DFT-PBE predicts that ordered Zr₀.₄Hf₀.₆N (R3̄m) has an atomic volume of 11.9 Å3/atom. GFN1-xTB (tight binding) predicts that SiC (silicon carbide) (P6₃mc) (+1.6% biaxial strain parallel to (0001)) has an atomic volume of 11.6 Å3/atom. Measurements on unstrained SiC (R3m) find a volume of 10.33 Å³/atom (diffraction). PET-OMat-S (machine-learned potential) predicts that Rb2MnTe2 (Ibam) (at 4 GPa) has an atomic volume of 34.6 Å3/atom. In experiments on Rb2MnTe2 (Ibam) at ambient pressure, the volume is 39.08 Å³/atom (diffraction). DFT (r2SCAN) gives Cd₂CuGeO₄ (Cm) an atomic volume of 14.0 Å3/atom. DFT-PBE predicts that Nb₄CN₃ (P3m1) (-0.75% biaxial strain parallel to (0001)) has an atomic volume of 13.3 Å3/atom. r²SCAN+D3(BJ) gives paraelectric antimony sulfoiodide (-1.2% axial strain in the [010] direction) an atomic volume of 30.0 Å3/atom. As measured, unstrained SbSI (Pnma) has a volume of 29.49 Å³/atom (diffraction). EAM (force field) gives CoPdNi (P3m1) (+1.5% biaxial strain parallel to (112̄0)) an atomic volume of 12.8 Å3/atom. GFN1-xTB (tight binding) gives Al₆As₅Sb (P3m1) (+1% biaxial strain parallel to (0001)) an atomic volume of 22.6 Å3/atom. DFT-PBEsol predicts that Ba₂RuTaO₆ (Fm3̄m) (+1% axial strain in the [001] direction) has an atomic volume of 13.1 Å3/atom. AM05 gives GaBAsSb (P3m1) an atomic volume of 19.9 Å3/atom. DFT (LDA) predicts that TlSbSTe (Pmm2) has an atomic volume of 26.9 Å3/atom. PET-OMat-S (machine-learned potential) gives MnPtO₃ (R3c) an atomic volume of 11.5 Å3/atom. MACE-MPA-0 (machine-learned potential) gives SrZrO3 (Cmcm) an atomic volume of 14.4 Å3/atom. In the lab, SrZrO3 (Pnma) shows a volume of 13.79 Å³/atom (diffraction). DFT-PBEsol gives TaTiRu₂Rh₂Co₂ (Pmmm) (+1.2% biaxial strain parallel to (001)) an atomic volume of 13.3 Å3/atom. DFT-PBEsol gives ScAl3O6 (R3) an atomic volume of 9.3 Å3/atom. DFT-PBEsol predicts that α-V2O5 (Pmmn) has an atomic volume of 12.7 Å3/atom. In experiments on it, the volume is 12.65 Å³/atom (diffraction). PET-OMat-S (machine-learned potential) predicts that Pb4S3Se (Pmmm) has an atomic volume of 27.8 Å3/atom. EAM (force field) predicts that AuCu6 (R-3m) (-0.5% uniaxial strain along [0001]) has an atomic volume of 12.8 Å3/atom. MACE-MPA-0 (machine-learned potential) gives Na₂Si₂O₅ (sodium disilicate) (Ccc2) (+0.5% biaxial strain parallel to (001)) an atomic volume of 14.3 Å3/atom. Experiment gives unstrained Na2Si2O5 (P21/c) a volume of 13.09 Å³/atom (diffraction). r²SCAN+rVV10 gives SnPtTe₄ (P3̄m1) an atomic volume of 28.1 Å3/atom. DFT-PBE gives NaLaTi₂O₆ (sodium lanthanum titanate) (I4̄2m) (-2.25% axial strain in the [001] direction) an atomic volume of 11.7 Å3/atom. DFT (r2SCAN) predicts that BaCaCd4Sb4 (P2/m) has an atomic volume of 30.9 Å3/atom. Tersoff (force field) gives SiGe (P-3m1) (+1.5% biaxial strain in the (0001) plane) an atomic volume of 21.8 Å3/atom. DFT-PBE predicts that C14 Laves phase TiFe₂ (+2.4% axial strain in the [0001] direction) (remark: doubtful) has an atomic volume of 12.9 Å3/atom. In experiments on unstrained TiFe2 (P63/mmc), the volume is 13.00 Å³/atom (diffraction).